Computed values

With PBE+D3, we obtain for NdB6 (Pm-3m) a formation energy of -0.49 eV/atom. In the lab, it shows a formation enthalpy of -327 kJ/mol (at 298 K).
Calculations on MnBaO₃ (P6₃mc) with MS2 yield a formation energy of -2.55 eV/atom.
Calculations on In₂La₂BaS₇ (Pbam) with MS2 yield a formation energy of -1.68 eV/atom.
With RPBE, we obtain for KLuW2O8 (C2/c) a formation energy of -2.38 eV/atom.